Computed values

We ran HSE06 on BaSrTiRuO₆ in F4̄3m (+4.5% strain along the [111] axis, no transverse cell relaxation) and found that its largest on-site spin moment is 1.491 μB.
When Cs2MnF6 in P-3m1 (+2% biaxial strain in the (0001) plane, other dimensions held) is calculated with r2SCAN, the largest on-site spin moment is 2.786 μB.
When UCu₂P₂ in P3̄m1 (+2.25% biaxial strain parallel to (101̄0), zero out-of-plane strain) is calculated with HSE06, the largest on-site spin moment is 1.878 μB. Measurements on unstrained UCu2P2 (P-3m1) find an ordered moment of 2 μB (for U).
We ran PBEsol on LiNbO3-type TiMnO₃ (remark: not the ground state) and found that its largest on-site spin moment is 3.917 μB. In the lab, it shows an ordered moment of 3.9 μB (for Mn, at 2 K, by neutron diffraction).
We ran vdW-DF on La₃MnAlS₇ in P6₃ (antiferromagnetic order between adjacent (0001) planes) and found that its largest on-site spin moment is 4.093 μB.
We ran TASK on TlMnF3 in Pm-3m (+2% uniaxial strain along [001]) and found that its largest on-site spin moment is 4.674 μB. When unstrained TlMnF3 (Pm-3m) is measured, the ordered moment is 4.9 μB (for Mn, neutron powder diffraction).
When CsErS₂ in R3̄m is calculated with WC, the largest on-site spin moment is 2.695 μB.
We ran r2SCAN on Pb₂MnWO₆ in C2/m (all spins aligned parallel) and found that its largest on-site spin moment is 4.468 μB.
When Sc₃FeSe₆ in R3̄ is calculated with HSE06 (remark: doubtful: the run may have ended in a false, metastable or unconverged electronic or spin state), the largest on-site spin moment is 3.895 μB.
We ran PBE+U on Sb₆CrP₂O₁₆ in C2 and found that its largest on-site spin moment is 2.890 μB.
We ran MS0 on CaV₃O₈ in C2/m and found that its largest on-site spin moment is 0.920 μB.
When RuAlO₄ in P2₁/c is calculated with HSE06 (remark: doubtful: a missing or small moment may come from starting with too little spin, or none), the largest on-site spin moment is 0.733 μB.
We ran r2SCAN on CuS₂C₂O₆H₆ in P1̄ and found that its largest on-site spin moment is 0.737 μB.
When HfMo₂CrN₄ in P3m1 is calculated with HSE06, the largest on-site spin moment is 2.737 μB.
When NbTiMoSe₆ in P3m1 is calculated with r2SCAN+rVV10 (remark: doubtful), the largest on-site spin moment is 0.622 μB.
We ran PBEsol on Cu2CrGaO4 in P-3m1 (spins 120° spiral) and found that its largest on-site spin moment is 2.710 μB and its ΔE relative to the FM-initialised state is -31.23 meV per Cr atom.
We ran PBEsol on RuAgF6 in R-3 (+2.4% uniaxial strain along [0001], other dimensions held) and found that its largest on-site spin moment is 1.984 μB, its elastic strain energy is -0.169 meV/atom and its axial stress under uniaxial loading (tensile positive) is 0.634 GPa.
When Ru2Ir9Co in P4/mmm (-0.5% biaxial strain in the (100) plane) is calculated with PBEsol (remark: doubtful), the largest on-site spin moment is 0.526 μB.
When LiCoFeO₃ in C2 is calculated with HSE06, the largest on-site spin moment is 4.162 μB.
When Ca₂IrGaO₆ in C2/m (+1.5% biaxial strain parallel to (010), zero out-of-plane strain) is calculated with HSE06, the largest on-site spin moment is 1.230 μB.
When C₄H₁₂Br₄FeP in F4̄3m (+2% biaxial strain parallel to (001), zero out-of-plane strain) is calculated with TASK, the largest on-site spin moment is 3.996 μB.
We ran LDA on C₄H₁₂Br₄FeAs in F4̄3m (at a pressure of 1 GPa) and found that its largest on-site spin moment is 3.534 μB and its direction-averaged hole mass m_h (harmonic mean) is 1.058 m0.
We ran LDA on CuSiO₃ in Pmma ((001) plane strained biaxially by -0.8%) (remark: not the ground state) and found that its largest on-site spin moment is 0.638 μB.
When MnHgF2 in C2/m (+1% biaxial strain in the (001) plane) is calculated with r2SCAN, the largest on-site spin moment is 4.613 μB.